InAlNSb (space group R3m, rhombohedral), Se_N, 25% Se by r2SCAN => average DOS within approximately ±0.4 eV of the Fermi level 0.176 states/eV per atom
PdPb2(101) surface (space group I4/mcm, tetragonal), 9.1 Å film by MACE-MPA-0 (machine-learned potential) => E_surf 0.50 J m⁻²
TiSn2Se6 (space group P-3m1, trigonal), Bi_Sn, 1 in 8 by optB88-vdW (remark: doubtful) => cell spin magnetic moment 0.226 Bohr magnetons, highest spin magnetic moment among all atomic sites 0.015 Bohr magnetons
MoGeSi(100) surface (space group Pnma, orthorhombic), 12.4 Å film by MACE-MPA-0 (machine-learned potential) => E_surf 1.76 J m⁻²
stishovite (SiO2) (space group P42/mnm), (001) surface, 6.7 Å film by r²SCAN+D4 => ionization potential 7.28 eV [experimental value: SiO2 (amorphous): ionisation energy 9.4 eV]
2H-VS2 (space group P63/mmc), sheet, 4 layers by LDA (remark: doubtful) => cleaving energy 0.44 J m⁻²
NbZrCN(110) surface (space group P4/mmm, tetragonal), 6.7 Å film by PET-OMat-S (machine-learned potential) => E_surf 1.21 J m⁻²
Ni3In2S2 shandite, Ga_In (6-fold site), 1 in 8 by PBE => average DOS within approximately ±0.4 eV of the Fermi level 0.497 states/eV per atom
Fe(111) surface (space group Fm-3m, cubic), 13.8 Å film by SCAN (remark: doubtful) => computed energy band gap 0.00 eV [experimental value: bulk Fe (phase not stated): band gap 0 eV (a metal, no gap)]
Ta3Nb3CN2 (space group P3, trigonal) by r2SCAN => average DOS within approximately ±0.4 eV of the Fermi level 0.312 states/eV per atom, mixing energy relative to TaNbN and TaNbC in the P31m structure -25.24 meV per atom
V2MnFe (space group P4/mmm, tetragonal), Vac_V^{0}, 32-atom cell by PBE => average DOS within approximately ±0.4 eV of the Fermi level 0.783 states/eV per atom, spin polarization near E_F 8.18 %, highest spin magnetic moment among all atomic sites 0.243 Bohr magnetons
MgZnO2 (space group R-3m, rhombohedral), Mg_Zn^{0}, 32-atom cell, from the pure elements by SevenNet-0 (machine-learned potential) => formation energy -2.80 eV
Cd2AsI(11-20) surface (space group R3m, rhombohedral), 9.0 Å film by PBE => electron affinity 3.91 eV
ilmenite MgSnO3(0001) surface, 18.8 Å film by HSE06@PBE => electron affinity 2.91 eV
cubic GaN(110) surface, 11.0 Å film by LDA => electron affinity 4.38 eV [experimental value: GaN (P63mc): electron affinity 4.1 eV]
HfTiVN3 (space group P3m1, trigonal), Vac_V^{0}, 24-atom cell, from the pure elements by PET-OMat-S (machine-learned potential) => formation energy 1.26 eV
W2MoGe2Si4 (space group C2/m, monoclinic) by r2SCAN => mean atomic volume 14.0 Å³ per atom
Ti2TaW3 (space group P3m1, trigonal) by EAM (force field) => bulk modulus 184 GPa
MnPt3, thin film exposing the (111) face, about 9 Å thick by PBE => average DOS within approximately ±0.2 eV of the Fermi level 0.961 states/eV per atom, spin polarization near E_F 1.44 %, highest spin magnetic moment among all atomic sites 3.912 Bohr magnetons
IrRuNi2Cu4Al8 (space group Immm, orthorhombic) by PBE => mean atomic volume 13.1 Å³ per atom
Si3Ge5 (space group P-43m, cubic) by MACE-MPA-0 (machine-learned potential) => bulk modulus 76 GPa
ScAlN2(110) surface (space group P4/mmm, tetragonal), 10.7 Å film by HSE06 => electron affinity 1.70 eV
C54 TiSi2 (space group Fddd) by PET-OMat-S (machine-learned potential) => mean atomic volume 14.1 Å³ per atom [experimental value: volume 14.14 Å³/atom (diffraction)]
YScInN3 (space group Imm2, orthorhombic), Sn_In, 1 in 9 by r2SCAN => a-axis lattice constant 3.314 angstrom, lattice constant b 4.727 angstrom, c-axis lattice parameter 9.880 angstrom, doped-site bond distance d_avg, averaged over the 6 nearest neighbours 2.295 angstrom, ΔV_atom/V_atom -0.149 %
Mo4Re (space group C2/m, monoclinic) by MACE-MPA-0 (machine-learned potential) => lowest optical phonon frequency at Γ (imaginary shown as negative) 106.9 cm-1
BaZrO2 (space group R3m) by MACE-MPA-0 (machine-learned potential) => ΔE_f -2.44 eV per atom
WPt (space group Pmma), (001) surface, 10.0 Å film by rev-vdW-DF2 => average DOS within approximately ±0.2 eV of the Fermi level 0.819 states/eV per atom
TiMo7 (space group Cmmm) by LDA (remark: doubtful: it includes the strain energy of another functional's geometry) => ΔE_f -0.09 eV per atom
Sb2S3 (space group R-3m, rhombohedral), nanosheet, 3 layers by PBE => electron affinity 5.14 eV
Ba2Li2CS(11-20) surface (space group P-6m2, hexagonal), 8.3 Å film by MS2 => ionization potential 2.29 eV
CuBS2(110) surface (space group I-42d, tetragonal), 5.3 Å film by LDA (remark: doubtful: it includes the strain energy of another functional's geometry) => E_surf 0.73 J m⁻²
Bi3SbSe3Te3, nanosheet by HSE06 (remark: doubtful) => ionization potential 5.82 eV